Hg₅Se₄Te [I4̄m2], (100) slab, 4.4 Å film by MACE-MPA-0 (machine-learned potential) → surface energy 0.1 J/m2
BaTeO3 [P21/m], (001) surface, 20.3 Å film by HSE06@PBE → electron affinity 2.1 eV
BaTeS₂ [P4̄2₁m], (100) slab, 10.8 Å film by DFT (PBEsol) → calculated band gap 1.0 eV
CuAlNBr [I2₁2₁2₁], point defect Liᵢ×, under +1.6% of biaxial strain in the (001) plane (on the ordered crystal's own axes), 32-atom cell by DFT (PBEsol) → largest shift of a host atom 0.197 Å
2H-tungsten ditelluride, 2D slab, 1 layer by DFT-LDA → ionization energy 4.8 eV
MgP₂SnS₆, point defect Si_P in a sheet, 1 in 6 by HSE06 hybrid DFT → electron affinity 5.9 eV
O3-type sodium chromium disulfide [R3̄m] by DFT (PBEsol) → volume 17 Å³/atom; vs observed: volume 17.67 Å³/atom (4 K, diffraction)
WTi₃O₈ [Cmmm] by DFT (PBE) (remark: doubtful) → density of states within about 0.4 eV of the Fermi level 0.497 states/eV per atom, spin polarisation near the Fermi level 16.98 %